compound, space group, system, theory, remark, result, measured
Cs2NaZnF6 (cesium sodium zinc fluoride), #225, -1% biaxial strain in the (111) plane, hybrid DFT (HSE06), -, average volume per atom 17 Å3/atom, -
LuPt5, P6/mmm, -, DFT (r2SCAN), -, theoretical density 17.82 g cm⁻³; mean nearest-neighbour distance 2.724 Å; cell length a 5.273 Å; c-axis lattice parameter 4.452 Å; mean first-shell distance at the Pt site 2.677 Å, -
intermetallic FePd2Co2Pt4, #8, -, DFT (r2SCAN), -, magnetization M 1.0 μB/atom, -
HgSe (mercury selenide), #194, -, DFT (r2SCAN), -, average volume per atom 29 Å3/atom, HgSe (F-43m): volume = 28.15 Å³/atom (diffraction)
intermetallic Sc4Ru3Pd, #139, -, revTPSS, -, DOS within ~0.4 eV of EF 0.580 states/eV per atom, -
RbPbRhF6 (rubidium lead rhodium fluoride), #216, -, DFT-PBEsol, -, average volume per atom 15 Å3/atom, -
Y5SeP4, R-3m, -, PET-MAD-S 1.6 (machine-learned potential), -, bulk modulus B 75 GPa, -
AgIn4AlSe8 (silver indium aluminum selenide), #111, -, DFT-PBEsol, without LO-TO splitting, top zone-centre optical mode 355 cm-1, -
Zr2GeC MAX phase, #194, -, BEEF-vdW, -, heat of formation -0.8 eV/atom, -
Zr3NbIn2C2 (zirconium niobium indium carbide), #156, -, AM05, doubtful: it includes the strain energy of another functional's geometry, heat of formation -0.7 eV/atom, -
orthorhombic tridymite (SiO2), #20, -, M11-L, doubtful, hole effective mass mh* harmonically averaged over directions 2.380 m0, -
NaRuFeP2, I-4m2, -, PET-OMat-S (machine-learned potential), -, average volume per atom 15 Å3/atom, -
intermetallic Pt5Co2Sn, #139, on the lattice of Ni5Co2Sn, PBEsol+DMFT, -, largest paramagnetic-state d-shell local moment at long times 0.686 μB; highest instantaneous on-site magnetic moment of the d electrons 1.532 μB; ratio of the quasiparticle effective mass to the band mass 1.652, -
BaZnO2 (barium zinc oxide), #152, "+2% uniaxial strain along [0001], other dimensions held", r2SCANh, -, computed minimum vertical band gap 3.600 eV, -
TlCuO2, P63/mmc, "+3% biaxial strain in the (0001) plane, other dimensions held", DFT-PBEsol, -, computed band gap 0.0 eV, -
C3H7NO2, P-1, -, HSE06+D3, doubtful: two programs disagree under rVV10, average electron effective mass 1.69 m0, -
AgF (silver fluoride), -, "2D sheet, -1% biaxial strain in its plane", LAK, -, CBM depth below vacuum 4.8 eV, -
Al3PAs2, P-3m1, -, rMS-RPBEl, -, heat of formation -0.3 eV/atom, -
intermetallic RuNiAu5Al, #25, -, DFT (r2SCAN), doubtful: two programs disagree under PBEsol, index of refraction at 193 nm 1.497, -
CuMn2InS4 (copper manganese indium sulfide), #121, on the lattice of CuMn2InSe4, r2SCAN+rVV10, -, computed minimum vertical band gap 1.063 eV, -
WNiRu3, Cm, -, vdW-DF3-opt1, -, DOS within ~0.2 eV of EF 0.831 states/eV per atom, -
CsRbO8BrCl, #160, -, SCAN, -, strong-absorption edge at α = 10 × 10⁴ cm⁻¹ 5.922 eV; reflectivity at 589 nm 5.363 %; index of refraction at 589 nm 1.603; extinction coefficient k at 589 nm 0.000; index of refraction at 193 nm 1.963; extinction coefficient k at 193 nm 0.499, -
intermetallic MoRh3Al2, #123, -1.5% uniaxial strain along [001], MACE-MPA-0 (machine-learned potential), -, ΔE vs. the undeformed cell 2.176 meV/atom; uniaxial stress σ (positive in tension) -3.345 GPa, -
Zr4N3 (zirconium nitride), #65, -1.2% biaxial strain in the (001) plane, OFR2, -, DOS within ~0.2 eV of EF 0.389 states/eV per atom, -
CsPO2, #152, -, hybrid DFT (HSE06), -, computed band gap 4.3 eV, -
Li4AlGa3O8, P1, -, TASK, -, computed band gap 5.7 eV, -
In7GaTe3Se5, #156, -1.5% biaxial strain in the (0001) plane, r2SCAN+D3(BJ), -, average volume per atom 31 Å3/atom, -
Co3Ni2Cu2, C2/m, -, DFT-PBEsol, -, heat of formation 0.1 eV/atom, -
SrTiN2O8, #15, -2.4% biaxial strain in the (100) plane, DFT-PBEsol, doubtful, average electron effective mass 3.61 m0, -
NbRu2Ni, P4/mmm, -2.4% biaxial strain in the (100) plane, DFT (r2SCAN), -, computed band gap 0.0 eV, -
intermetallic CoPt5Zn4, #123, -, DFT (r2SCAN), -, cell length a 2.819 Å; c-axis lattice parameter 17.62 Å; theoretical density 15.36 g cm⁻³; mean nearest-neighbour distance 2.657 Å; minimum first-shell coordination distance d_min of Pt 2.640 Å; first-shell Pt bond distance (max.) 2.819 Å, -
Y2Mo2O7 (yttrium molybdenum oxide), #227, "+1.6% uniaxial strain along [001], other dimensions held", hybrid DFT (HSE06), -, magnetization M 0.4 μB/atom, -